Simulation summary

* Ta3NbN4O4 in #8: SevenNet-l3i5 (machine-learned potential) V/N 13.8 Å³/atom
* pyrite-type magnesium ditelluride in #205, -1.5% biaxial strain in the (111) plane: DFT (PBE) V/N 29.3 Å³/atom [experiment: unstrained MgTe2 (Pa-3): volume = 28.89 Å³/atom (diffraction)]
* GaBP2 in #115: RPBE+D3 harmonic mean of the directional hole effective masses 0.243 m0
* NbWMo2S8 in Cm: vdW-DF-cx (remark: doubtful: it includes the strain energy of another functional's geometry) formation energy per atom -1.06 eV atom⁻¹
* Ga2TeSe in P3m1: DFT-LDA (remark: doubtful: it includes the strain energy of another functional's geometry) energy per atom referenced to the P-6m2-ordered phase with 30% unlike pairs 0.019 meV per atom
* Na2AuAlCl6 in #123: DFT (PBE) (remark: doubtful) mean density of states in a window of roughly ±0.2 eV centred on EF 0.061 states/eV per atom
* BaSr2MgGe2O8 in #164, -4.5% biaxial strain in the (0001) plane, other dimensions held: DFT (PBE) calculated Eg^dir 4.017 eV
* Co2WMoO8 in #12: r2SCAN meta-GGA calculated k-mesh bandgap (can be wider than the actual bandgap, values under 0.1 eV given as 0) 1.13 eV
* Zr2NbCN2 in Cm, Cm order with 56% unlike pairs: r2SCAN meta-GGA V/N 12.8 Å³/atom
* ordered CdSe0.25Te0.75 in #156, +2% biaxial strain in the (0001) plane, other dimensions held: MACE-MPA-0 (machine-learned potential) (remark: without LO-TO splitting) highest phonon wavenumber at q = 0 (without LO–TO splitting) 166 cm⁻¹
* 4H-zinc sulphide, started as P63mc (form 2): DFT (PBEsol) second-order elastic constant C33 144.6 GPa, second-order elastic constant C44 29.37 GPa, energy per atom referenced to form 1 in space group P63mc 0.44 meV per atom
* ordered Ta0.4Nb0.6N in #187: DFT (PBEsol) mean density of states in a window of roughly ±0.2 eV centred on EF 0.078 states/eV per atom